crystal & symmetry & case & measured & method & remark & result \\
\hline
YGa2 & P6/mmm & +1.2% biaxial strain in the (0001) plane & - & PBEsol & - & density of states within about 0.2 eV of the Fermi level 0.464 states/eV per atom; mean Fermi velocity 5.914 10⁵ m/s; Drude plasma energy (mean over directions) 4.826 eV; Drude plasma energy (in the basal plane) 5.180 eV; Drude plasma energy (along c) 4.024 eV; resistivity times mean free path, ρλ (mean over directions) 14.54 10⁻¹⁶ Ω m² \\
TaAl intermetallic & P-3m1, no. 164 & - & - & SCAN & - & density of states within about 0.2 eV of the Fermi level 0.569 states/eV per atom; mean Fermi velocity 4.457 10⁵ m/s \\
A15 V3Ge & Pm-3n, no. 223 & - & - & LAK & - & density of states within about 0.2 eV of the Fermi level 1.231 states/eV per atom \\
L10 NiCu & P4/mmm, no. 123 & - & - & LDA & doubtful & density of states within about 0.2 eV of the Fermi level 1.089 states/eV per atom \\
delta-WN & - & on the lattice of WC & - & PBE & - & density of states within about 0.2 eV of the Fermi level 0.500 states/eV per atom; mean Fermi velocity 7.059 10⁵ m/s \\
molybdenum niobium nitride (Mo3NbN4) & P4/mmm, no. 123 & on the lattice of Ti3NbN4 & - & PBEsol & - & density of states within about 0.2 eV of the Fermi level 0.607 states/eV per atom \\
θ-TaN & P-6m2 & +4.5% uniaxial strain along [0001], other dimensions held & - & r2SCAN & - & density of states within about 0.2 eV of the Fermi level 0.028 states/eV per atom; energy relative to the unstrained cell 53.78 meV/atom; uniaxial stress, positive in tension 34.05 GPa \\
fluorite-type AuIn2 & - & at 4 GPa & - & r2SCAN & - & density of states within about 0.2 eV of the Fermi level 0.304 states/eV per atom; mean Fermi velocity 12.58 10⁵ m/s; Drude plasma energy (mean over directions) 7.784 eV; resistivity times mean free path, ρλ (mean over directions) 11.08 10⁻¹⁶ Ω m² \\
titanium sulfide (TiS) & P4/nmm, no. 129 & on the lattice of ZrS & - & PBE & - & density of states within about 0.2 eV of the Fermi level 1.015 states/eV per atom; mean Fermi velocity 3.611 10⁵ m/s \\
γ-MoC & P-6m2 & at 5 GPa & - & r2SCAN & - & density of states within about 0.2 eV of the Fermi level 0.183 states/eV per atom; mean Fermi velocity 5.989 10⁵ m/s \\
Li & Fm-3m & +1.2% biaxial strain in the (110) plane & unstrained Li (Im-3m): plasma energy = 6.4 eV (Drude fit to optical data) & optB86b-vdW & - & density of states within about 0.2 eV of the Fermi level 0.497 states/eV per atom; mean Fermi velocity 8.019 10⁵ m/s; Drude plasma energy (mean over directions) 6.583 eV; resistivity times mean free path, ρλ (mean over directions) 9.656 10⁻¹⁶ Ω m²; energy relative to the unstrained cell 0.335 meV/atom; mean in-plane stress, positive in tension 0.223 GPa \\
hafnium tungsten aluminum carbide (HfW3Al2C2) & P3m1, no. 156 & - & - & revPBE & - & density of states within about 0.2 eV of the Fermi level 0.400 states/eV per atom \\
hafnium tantalum carbide (HfTaC2) & P4/nmm, no. 129 & - & HfTaC2 (alloy, Fm-3m): Young's modulus = 549 GPa (95.7% dense) & r2SCAN & - & density of states within about 0.2 eV of the Fermi level 0.249 states/eV per atom; shear modulus (Hill average) 223.0 GPa; Young's modulus (Hill average) 532.7 GPa; elastic constant C11 570.5 GPa; elastic constant C12 180.0 GPa; elastic constant C13 114.7 GPa \\
Nb & Im-3m & -3% uniaxial strain along [110], other dimensions held & - & PBE & - & density of states within about 0.2 eV of the Fermi level 1.481 states/eV per atom; mean Fermi velocity 5.674 10⁵ m/s \\
tungsten platinum silicide (WPtSi) & F-43m, no. 216 & - & - & r2SCAN & - & density of states within about 0.2 eV of the Fermi level 1.116 states/eV per atom; mean Fermi velocity 2.943 10⁵ m/s \\
antiperovskite Sc3BIn & - & - & - & optB88-vdW & - & density of states within about 0.2 eV of the Fermi level 1.088 states/eV per atom \\